Calculated properties

compound  symmetry  case  theory  remark  result  measured
Au1 Nb1 Ta1  #46  -  DFT (PBEsol)  -  average volume per atom 18 Å³ per atom  -
Au3 In2 Sn1  #11  (010) face, slab thickness = 3.8 Å  HSE03  doubtful  DOS within ~0.2 eV of EF 0.439 states/eV per atom  -
C4 Mo2 Ti1 Zr1  #2  tantalum substituting for zirconium (Ta_Zr), on 1 of 4 sublattice sites  DFT (PBEsol)  -  DOS within ~0.4 eV of EF 0.320 states/eV per atom  -
Rh2 W1  #141  (001) face, slab thickness = 11.5 Å  DFT (PBEsol)  -  surface formation energy 3.5 J m-2  -
Fe1 Sc2 Si2  #71  -  PBEsol+DMFT  -  largest long-lived d-shell local moment in the paramagnetic state 0.326 Bohr magnetons; largest equal-time local magnetic moment of any d shell 1.785 Bohr magnetons; effective mass enhancement 1.201  -
Cs3 K1 S2  #115  selenium substituting for sulfur (Se_S), on 1 of 8 sublattice sites  HISS  -  theoretical widest DOS gap near the Fermi level EF 3.091 eV; theoretical gap between the highest occupied and lowest unoccupied levels 3.091 eV  -
Ge1 S1 Sn1 Te1  #8  -  PBE0  doubtful: the result may have an error that comes from the set-up or the analysis  theoretical bandgap energy 1.0 eV  -
Mg3HfCo8  P3m1  -  r2SCAN+rVV10  -  DOS within ~0.4 eV of EF 0.822 states/eV per atom; spin polarization ratio near the Fermi energy -54.76 %; maximum site-projected spin moment 1.863 Bohr magnetons  -
Bi1 Si2 Sr5  #140  neutral vacancy on the bismuth sublattice (V_Bi), 32 atoms/cell  DFT (r2SCAN)  -  DOS within ~0.4 eV of EF 0.342 states/eV per atom  -
Ba2 O6 Ti1 Zr1  #99  -  DD-PBE0  -  theoretical widest DOS gap near the Fermi level EF 4.284 eV; theoretical gap between the highest occupied and lowest unoccupied levels 4.284 eV  Ba2 O6 Ti1 Zr1 (alloy, Pm-3m): band gap 3.3 eV (diffuse reflectance)
Ca1 Mg1 P1  #139  zinc substituting for magnesium (Zn_Mg), on 1 of 10 sublattice sites  hybrid DFT (HSE06)  doubtful: it includes the strain energy of another functional's geometry  substitution energy E_sub 0.5 eV  -
N3 Ta1 Zr1  #62  (100) face, slab thickness = 8.6 Å  DFT (r2SCAN)  -  VBM depth below vacuum 5.6 eV  -